{"compound": "monoclinic ordered GeS0.5Se0.25Te0.25", "space_group": "Pm", "system": "nanosheet, 1-layer slab", "method": "DFT (LDA)", "formation enthalpy [eV atom⁻¹]": -0.17}
{"compound": "trigonal ordered InTe0.5Se0.5", "space_group": "P3m1", "system": "nanosheet, 1-layer slab", "method": "DFT (LDA)", "remark": "doubtful: it includes the strain energy of another functional's geometry", "formation enthalpy [eV atom⁻¹]": -0.32}
{"compound": "TaNbGa6", "space_group": "Cmme", "method": "MACE-MPA-0 (machine-learned potential)", "formation enthalpy [eV atom⁻¹]": -0.25}
{"compound": "BaSrTi2O6", "space_group": "I4mm", "method": "DFT-PBE", "formation enthalpy [eV atom⁻¹]": -3.14}
{"compound": "PtNiGeSi", "space_group": "Pmc21", "method": "DFT-PBEsol", "formation enthalpy [eV atom⁻¹]": -0.52}
{"compound": "cubic ordered GaAs0.25P0.75", "space_group": "P-43m", "method": "DFT-PBE", "formation enthalpy [eV atom⁻¹]": -0.40}
{"compound": "orthorhombic diantimony triselenide", "space_group": "Pnma", "method": "PET-OMat-S (machine-learned potential)", "remark": "doubtful: it includes the strain energy of another functional's geometry", "formation enthalpy [eV atom⁻¹]": -0.24, "experiment": "formation enthalpy = -0.2651 eV/atom (powder, 298.15 K, direct-synthesis block calorimetry)"}
{"compound": "monoclinic Ge2Sb2S5", "space_group": "Cm", "method": "PET-OMat-S (machine-learned potential)", "formation enthalpy [eV atom⁻¹]": -0.21}
{"compound": "monoclinic CoFe3B4", "space_group": "Pm", "method": "PET-OMat-S (machine-learned potential)", "formation enthalpy [eV atom⁻¹]": -0.36}
{"compound": "hexagonal MoTiSi2", "space_group": "P-6m2", "method": "DFT (LDA)", "remark": "doubtful: it includes the strain energy of another functional's geometry", "formation enthalpy [eV atom⁻¹]": -0.39}
{"compound": "wurtzite aluminium arsenide", "method": "DFT-r2SCAN", "formation enthalpy [eV atom⁻¹]": -0.63, "experiment": "AlAs (cubic, F-43m): formation enthalpy = -116.3 kJ/mol (298 K)"}
{"compound": "karrooite (MgTi2O5)", "space_group": "Cmcm", "method": "DFT-PBEsol", "remark": "doubtful: it includes the strain energy of another functional's geometry", "formation enthalpy [eV atom⁻¹]": -3.09, "experiment": "formation enthalpy = -2509 kJ/mol (298 K, NIST-JANAF thermochemical tables)"}
{"compound": "zinc aluminate spinel", "space_group": "Fd-3m", "method": "DFT-PBE", "formation enthalpy [eV atom⁻¹]": -2.63, "experiment": "formation enthalpy = -2071.1 kJ/mol (cubic, 298 K)"}
{"compound": "cubic SnZrPb2O6", "space_group": "Fm-3m", "method": "DFT-PBE", "formation enthalpy [eV atom⁻¹]": -1.93}
{"compound": "trigonal W2MoO9", "space_group": "P-3m1", "method": "DFT-PBE", "remark": "doubtful: it includes the strain energy of another functional's geometry", "formation enthalpy [eV atom⁻¹]": -2.02}
{"compound": "cubic AgSe", "space_group": "F-43m", "method": "r²SCAN+D3(BJ)", "formation enthalpy [eV atom⁻¹]": 0.12}